DFT-PBEsol run on rhombohedral lanthanum gallate (R-3c) finished: volume = 11.7 Å³/atom; vs lab value: volume 11.91 Å³/atom (diffraction)